Calculations on ordered Hf₀.₂₅Ti₀.₇₅C [Pm3̄m] with r2SCAN yield a crystallographic density Dx of 7.12 g/cm^3, a decomposition energy (negative if stable) of 54 meV/atom, a cohesive energy (E_coh) of 7.31 eV/atom and a Fermi-level density of states of 0.11 per eV per atom.

With r2SCAN+rVV10, we obtain for a (310)-oriented La₃SnC surface [Pm3̄m] a workfunction of 2.5 eV.

Calculations on Sn₃WO₆ [C2/c] with r2SCAN+rVV10 yield a V/N of 16 Å³ per atom.

With r2SCAN, we obtain for interstitial N in Fe₅Ge [P3̄m1] a N binding energy (one added atom) of -0.61 eV, a partial atomic volume of a single added N atom of 5.3 Å^3 and a net spin moment change of the simulation cell after inserting one nitrogen atom of -1.06 μ_B.

With r2SCAN, we obtain for Zr₃TiTa₈N₁₆ [Amm2] (non-spin-polarized) a V/N of 11 Å³ per atom.

Calculations on Zn₃Mo₂O₉ [P2₁/m] with r2SCAN+U yield a total magnetic moment per atom of 0.0 μB per atom.

With r2SCAN, we obtain for La₂ZnBi₄ [P4̄m2] a formation enthalpy of -0.8 eV/atom.

Calculations on β-gallium oxide hydroxide [Pmn2₁] with HSE06 yield a calculated energy band gap of 5.2 eV. Measurements on GaO(OH) (Pnma) find a band gap of 4.9 eV (nanostructure, UV-vis absorption).

With r2SCAN, we obtain for Sr₃MgZn₇ [Cmcm] a V/N of 25 Å³ per atom.

Calculations on silicon monoselenide [Pmna] with r2SCAN+rVV10 yield a total magnetic moment per atom of 0.0 μB per atom.

Calculations on CrBe₁₆Sn₇Ge₈As₃₂ [P4̄] with r2SCAN yield a V/N of 21 Å³ per atom.

With r2SCAN+U, we obtain for TmCrO3 [Pnma] a crystal elongation from the Wulff construction of 1, a degree of flatness of the equilibrium particle shape of 1.06, a fraction of the Wulff shape covered by the predominant {hkl} family of 69 %, a surface energy weighted by Wulff facet area fractions of 1.83 J/m2, a formation energy E_f of 5 nm NPs of -3.128 eV/atom and a sphericity of the equilibrium crystal shape of 0.914.

Calculations on Zn-site K in ordered Hg₀.₂₅Zn₀.₇₅S [Pmn2₁] with r2SCAN, against HSE06's band edges yield a position of the defect's donor level below E_CBM of 1.73 eV, an acceptor energy level EA measured from the top of the valence band of 0.69 eV and a distance of the deepest charge transition level from the closer band edge of 0.69 eV.

With the study of a defect (r2SCAN, along one configuration coordinate), we obtain for Si-site Ir in MgBeSi₂P₄ [I4̄] a full width at half maximum of the defect emission at 300 K of 0.25 eV and a Huang-Rhys factor of the defect of 5.0.

With r2SCAN, we obtain for Cu₆₄Cl [Fm3̄m] (non-spin-polarized) a formation enthalpy of 0.1 eV/atom.

Calculations on bridgmanite (MgSiO3) [Pnma] with HSE06 yield a calculated smallest direct gap of 8.04 eV. In experiments on MgSiO3 (enstatite, Pbca), the band gap is 8.8 eV (300 K, normal-incidence specular reflectance).